First-principles data

compound  symmetry  case  method  result  experimental value
scheelite-type zirconium germanate  -  lithium substituting for zirconium, 1 in 8  PBEsol+SOC  total magnetization of the cell 2.998 μ_B; maximum site-projected spin moment 0.273 μ_B; largest single-atom μ_orb (magnitude) 0.004 μ_B  -
Ba5CaMg4  P4/mmm  indium substituting for magnesium (site 2 of 2), 1 in 16  PET-MAD-S 1.6 (machine-learned potential)  energy of substitution -1.11 eV  -
Ni5GeSi  P4/mmm  neutral Ge vacancy, 28-atom cell  DFT-LDA  D(E) averaged from about 0.4 eV below to about 0.4 eV above EF 1.109 states/eV per atom  -
cubic Laves phase NbCo2  -  -  HSE  volume per atom 12.3 Å^3/atom  volume 12.95 Å³/atom (diffraction)
Hf2ZrSeTe5  P3m1  tantalum substituting for hafnium (next to 6 Te), 1 in 8  r²SCAN+rVV10  D(E) averaged from about 0.4 eV below to about 0.4 eV above EF 0.254 states/eV per atom  -
aluminum (Al)  R-3m  (0001) slab, 14.0 Å film  HSE  E_vac − EF 4.08 eV  Al (Fm-3m): work function 4.2 eV (average value)
InSbSSe2  P3m1  -  r²SCAN+D3(BJ)  electron effective mass m* 0.18 m0  -
ScIn2GaN4  Cm  -  HISS  calculated smallest valence-to-conduction band gap at the same k-point 3.399 eV  -
Sb3Se4  R-3m  bromine substituting for selenium (3-fold site), 1 in 16  DFT-LDA  D(E) averaged from about 0.4 eV below to about 0.4 eV above EF 0.424 states/eV per atom  -
BaIn2Po4  I422  -  r²SCAN  ρ 6.964 g/cm3; mean distance to the closest neighbouring atom 3.034 Å; lattice parameter a 8.868 Å; unit-cell edge length c 7.294 Å; mean nearest-neighbour (NN) distance of indium for a coordination number of 4 2.918 Å  -
YVGe  P4/nmm  -  MACE-MPA-0 (machine-learned potential)  lowest Γ-point phonon frequency excluding acoustic modes (imaginary reported as negative) 48.84 cm-1  -
Sn3Pt2S10  C2/m  sheet, 2 layers  HSE06+D3(BJ)  ionization potential 6.88 eV  -